First-principles data

GeS<sub>2</sub> (space group I-42d), [110] axis strained uniaxially by +1%
functional: PBE
unit-cell parameter a: 5.819 Å
lattice parameter c: 9.044 Å
density: 2.966 g/cc
mean nearest-neighbour (NN) spacing: 2.250 Å
d<sub>min</sub>(Ge–first shell): 2.250 Å
longest Ge–neighbour distance in the first coordination sphere: 2.251 Å
lab value: unstrained GeS2 (I-42d): a = 5.48, c = 9.143 Å (diffraction); unstrained GeS2 (phase not stated): density 3.01 g/cm³

Ba<sub>3</sub>Nb<sub>2</sub>O<sub>9</sub>Sr (space group P6<sub>3</sub>/mmc), external pressure of 4 GPa
functional: PBE
volume change: -4.360 %

D022 Al<sub>3</sub>Ti (space group I4/mmm)
functional: PBEsol
mean density of states in a window of roughly ±0.2 eV centred on E<sub>F</sub>: 0.433 states/eV per atom
average electron speed at the Fermi level: 4.697 10⁵ m/s
orientationally averaged unscreened plasma frequency: 4.231 eV
ab-plane unscreened plasma frequency: 4.358 eV
free-carrier plasma energy in the c direction: 3.965 eV
directionally averaged resistivity–mean free path product: 14.41 10⁻¹⁶ Ω m²

InScMn2O6 (space group P-3m1), -3.6% biaxial strain in the (0001) plane
functional: LDA
remark: doubtful
mean density of states in a window of roughly ±0.2 eV centred on E<sub>F</sub>: 0.143 states/eV per atom
degree of spin polarisation around E<sub>F</sub>: -16.06 %

hexagonal graphite (C), +1% biaxial strain parallel to (0001)
functional: LDA
mean atomic volume: 8.8 Å3/atom
lab value: unstrained C (P63/mmc): volume 8.82 Å³/atom (diffraction)

FeMnPdPt (space group Cmmm), (001) plane strained biaxially by +2%, remaining dimensions unchanged
functional: SevenNet-0 (machine-learned potential)
remark: doubtful: it relaxed to a cell whose proportions differ from the given one's by over 8%
E<sub>strained</sub> − E<sub>unstrained</sub>: 17.22 meV/atom
mean in-plane stress (negative in compression): 8.444 GPa

SSeW, sheet
functional: PBE
remark: doubtful
E<sub>vac</sub> − E<sub>VBM</sub>: 5.06 eV

CdZn3O4 (space group Amm2)
functional: SevenNet-l3i5 (machine-learned potential)
remark: without LO-TO splitting
top zone-centre optical mode: 542 1/cm

BiO<sub>3</sub>Sc (space group P4mm), external pressure of 12 GPa
functional: PBEsol
lowest ω<sub>opt</sub>(Γ) (< 0 if imaginary): -97.06 1/cm

As<sub>2</sub>BaCdSr (space group P3m1), at the lattice parameters of BaSrZnAs<sub>2</sub>
functional: PBEsol
mean nearest-neighbour (NN) spacing: 2.868 Å
average distance from the Cd site to its 3 nearest neighbors: 2.586 Å

O<sub>4</sub>SiZr (space group Ima2), external pressure of 3 GPa
functional: HSE06
calculated band gap: 5.95 eV
lab value: O4SiZr (amorphous) at ambient pressure: band gap 6.0 eV

NiPtW<sub>2</sub> (space group Pmmm)
functional: SevenNet-l3i5 (machine-learned potential)
ΔE<sub>f</sub>: -0.09 eV per atom

MgZnO2 (space group P3m1), -4.5% biaxial strain in the (0001) plane, other dimensions held
functional: TASK
calculated band gap: 3.52 eV
lab value: MgZnO2 (alloy, P63mc): band gap 4.5 eV (film)

MgMoO<sub>6</sub>Pb<sub>2</sub> (space group I4/m)
functional: PBE
remark: without LO-TO splitting
top zone-centre optical mode: 753 1/cm

Mn<sub>2</sub>Sn<sub>3</sub>Sr<sub>2</sub>Zn (space group I4mm), at the lattice parameters of Sr<sub>2</sub>Mn<sub>2</sub>ZnBi<sub>3</sub>
functional: r2SCAN
DOS at the Fermi level: 0.551 states/eV per atom
degree of spin polarisation around E<sub>F</sub>: -2.48 %
max. atomic spin moment m<sub>s</sub>: 3.721 μ_B

4H-CSi, -0.5% biaxial strain parallel to (0001)
functional: PBEsol
E<sub>strained</sub> − E<sub>unstrained</sub>: 1.002 meV/atom
mean in-plane stress (negative in compression): -3.053 GPa

Pb4AlRuTa2O12 (space group I4/mmm)
functional: r2SCAN
total magnetic moment per atom: 0.05 Bohr magnetons per atom

CdI2-type Te<sub>2</sub>Ti
functional: optB88-vdW
mean atomic volume: 28.2 Å3/atom
lab value: volume 26.76 Å³/atom (diffraction)

LaLuO<sub>3</sub> (space group P-3m1), external pressure of 1.5 GPa
functional: AM05
calculated band gap: 3.06 eV
lab value: LaLuO3 (perovskite, Pnma) at ambient pressure: optical gap 5.6 eV

Ta4Co7Ge6 (space group Im-3m)
functional: MACE-MPA-0 (machine-learned potential)
Voigt–Reuss–Hill shear modulus: 101.2 GPa
E<sub>Hill</sub>: 259.7 GPa
c<sub>11</sub>: 318.1 GPa
c<sub>12</sub>: 140.7 GPa
c<sub>44</sub>: 110.5 GPa

BGaIn<sub>2</sub>N<sub>4</sub> (space group Cm)
functional: PBE
average distance from the B site to its 4 nearest neighbors: 1.732 Å

Fe<sub>2</sub>Ni (space group P-3m1)
functional: PBE
unit-cell parameter a: 2.522 Å
lattice parameter c: 6.272 Å
density: 8.192 g/cc
mean nearest-neighbour (NN) spacing: 2.521 Å
d<sub>min</sub>(Ni–first shell): 2.521 Å
longest Ni–neighbour distance in the first coordination sphere: 2.522 Å

Cl<sub>2</sub>KTl (space group P-3m1)
functional: PBE0
calculated band gap: 5.42 eV

AlCuHfZr (space group F-43m)
functional: PBEsol
calculated band gap: 0.00 eV

FePtNi6 (space group P4/mmm)
functional: PBE
remark: doubtful: it includes the strain energy of another functional's geometry
ΔE<sub>f</sub>: -0.05 eV per atom

LiNiSi<sub>2</sub> (space group Cmcm)
functional: PBEsol
mean density of states in a window of roughly ±0.2 eV centred on E<sub>F</sub>: 0.396 states/eV per atom

GeO<sub>2</sub> (space group P6<sub>3</sub>/mmc)
functional: PBEsol
mean atomic volume: 20.9 Å3/atom
lab value: GeO2 (P42/mnm): volume 9.20 Å³/atom (diffraction)

GaIn<sub>3</sub>Se<sub>3</sub>Te (space group P3m1)
functional: optB88-vdW
mean atomic volume: 31.0 Å3/atom

Al<sub>4</sub>CuPd (space group P4/mmm)
functional: PBE
mean atomic volume: 17.1 Å3/atom

GeSe<sub>3</sub>Sn<sub>2</sub> (space group P-3m1), -1.5% biaxial strain parallel to (0001)
functional: MACE-MPA-0 (machine-learned potential)
E<sub>strained</sub> − E<sub>unstrained</sub>: 1.999 meV/atom
mean in-plane stress (negative in compression): -0.831 GPa

Al<sub>2</sub>InN<sub>6</sub>Sc<sub>3</sub> (space group P-1), P-1 atomic arrangement with 43% mixed pairs
functional: LAK
remark: doubtful: it includes the strain energy of another functional's geometry
ΔE<sub>f</sub>: -1.36 eV per atom

AsPTa<sub>2</sub> (space group Imm2)
functional: r2SCAN
mean atomic volume: 16.6 Å3/atom